KZrO3 (C2/m) / LDA / mean atomic volume 13.9 Å³/atom
TiNbSe4 (P-3m1) / optB86b-vdW / mean atomic volume 21.5 Å³/atom
CaH2CdO2Cl2 (#156) / LDA / mean atomic volume 14.5 Å³/atom
MgCd4O5 (#82), ε_[001] = -1.5%, uniaxial / MACE-MPA-0 (machine-learned potential) / mean atomic volume 15.9 Å³/atom
Mg2NiN2 (C2/m), +1.5% biaxial strain in the (001) plane / HSE06 / mean atomic volume 12.4 Å³/atom
Nb2VAu9 (#164) / r²SCAN+D3(BJ)-ATM / mean atomic volume 17.6 Å³/atom
GaAl2NP2 (#8) / PET-MAD-S 1.6 (machine-learned potential) / mean atomic volume 16.5 Å³/atom
MgScYAl (#216) / PET-OMAD-S (machine-learned potential) / mean atomic volume 22.2 Å³/atom
Hg4O2TeS (Cm) / MACE-MPA-0 (machine-learned potential) / mean atomic volume 23.9 Å³/atom
AlAs (#136) / optPBE-vdW / mean atomic volume 24.9 Å³/atom [observed: AlAs (F-43m): volume 22.67 Å³/atom (diffraction)]
Ta3W5 (#119) / PBEsol / mean atomic volume 16.3 Å³/atom
Cs2Na2CdP2 (#166) / SCAN+rVV10 / mean atomic volume 35.2 Å³/atom
CsNa2Bi (Pmmn) / rVV10 / mean atomic volume 40.9 Å³/atom
Sc2MnAuC (P4/mmm), at 2 GPa / r2SCAN (remark: not the ground state) / mean atomic volume 15.9 Å³/atom
BTe (R-3m) / PET-MAD-S 1.6+D3(BJ) (machine-learned potential) / mean atomic volume 20.2 Å³/atom
Ca3CdO4 (#221) / r2SCAN / mean atomic volume 13.6 Å³/atom
Pt3TeO2Se3 (#8) / r²SCAN+rVV10 / mean atomic volume 19.1 Å³/atom
Au2AgZn (#65) / LDA / mean atomic volume 15.8 Å³/atom
TaNi6Tl (#123) / HSE06 / mean atomic volume 12.5 Å³/atom
NbPt (Pmma), +1.6% uniaxial strain along [001] / r2SCAN / mean atomic volume 16.3 Å³/atom
Ba2MnZn2Sb2O2 (#139) / r²SCAN+rVV10 / mean atomic volume 21.1 Å³/atom
Zn6SnO8 (#225) / MS1 / mean atomic volume 10.9 Å³/atom
B7N2P4As (#160) / r2SCAN / mean atomic volume 10.4 Å³/atom
Na2B2ZrO6 (#166) / B3PW91 / mean atomic volume 11.8 Å³/atom
AgAuIn4 (#123) / r2SCAN / mean atomic volume 23.8 Å³/atom
In4NP3 (#8) / PBEsol / mean atomic volume 22.6 Å³/atom
InGa3AlN5 (#160), under biaxial strain of -1.6% in the (0001) plane / PBEsol / mean atomic volume 11.7 Å³/atom
NiAl2 (#164) / SG4 / mean atomic volume 13.5 Å³/atom
NaF2H (#194) / TM / mean atomic volume 11.4 Å³/atom [observed: NaF2H (R-3m): volume 11.98 Å³/atom (diffraction)]
Ca2Mn2Ge2C (#12) / PBEsol / mean atomic volume 16.5 Å³/atom
SrScTe3 (#12) / PET-OMat-S (machine-learned potential) / mean atomic volume 37.6 Å³/atom
HfZr2GeO8 (#111) / MACE-MPA-0 (machine-learned potential) / mean atomic volume 11.1 Å³/atom